DFT results

MgCd2HgSSe3 in Pm by SG4 => mean electron mass 0.07 m_e
Bi4S3SeTe2 in R3m by HISS => calculated smallest direct gap 0.722 eV
ScCoPdIn in F-43m by r2SCAN+rVV10 => density of states within about 0.2 eV of the Fermi level 0.335 states/eV per atom, mean Fermi velocity 5.801 10⁵ m/s, spin polarisation near the Fermi level 31.99 %, largest spin moment on one atom 1.546 μB
Ga3AlP2Sb2 in Cmm2, +1.5% uniaxial strain along [001] by GGA-PBEsol => volume 24.3 Å³/atom
Li2Ta2SeS3 in P3m1 by AM05 => mean electron mass 0.48 m_e
Rh2ZnSi in P4/mmm by HSE => elastic constant C13 169.8 GPa, elastic constant C33 210.6 GPa, elastic constant C44 87.84 GPa, Poisson's ratio (Hill average) 0.330, longitudinal speed of sound in a polycrystal 5.652 km/s, transverse speed of sound in a polycrystal 2.845 km/s
platinum diselenide in R-3m, at 1 GPa by r2SCAN+D3(BJ) => lowest optical phonon at the zone centre (negative if imaginary) 179.2 cm⁻¹
V3Ag in Pm-3n by GGA-PBEsol => density 7.785 g/cm³, mean distance to the nearest neighbour 2.475 Å, lattice constant a 4.809 Å, mean distance from the Ag site to its 12 nearest neighbours 2.688 Å
NiPd2Sn in P4/mmm by SOGGA11 => volume 15.7 Å³/atom
Li3Ag3Sb2O8 in R3 by HSE => calculated band gap 1.42 eV
Zn3CdS4 in Pm-3m by r2SCAN+D4 => volume 17.2 Å³/atom
GeSi8C in R3m, at 4 GPa by r²SCAN => volume 17.8 Å³/atom
BaMgPt2In in F222 by HSE => calculated band gap 0.00 eV
δ-gallium selenide, uniaxial strain ∥ [1-100]: -1% by GAM => calculated band gap 1.20 eV; vs lab value: GaSe (P63mc): band gap = 3.0 eV (film, 2 layers, 77 K, scanning tunnelling spectroscopy)
Mg2VO4 in C2/m by GGA-PBEsol => largest spin moment on one atom 0.830 μB
AlGa3P4 in Amm2 by r²SCAN => density 3.490 g/cm³, mean distance to the nearest neighbour 2.345 Å, lattice constant a 3.869 Å, lattice constant b 9.436 Å, lattice constant c 9.385 Å, mean distance from Al to its 4 nearest neighbours 2.367 Å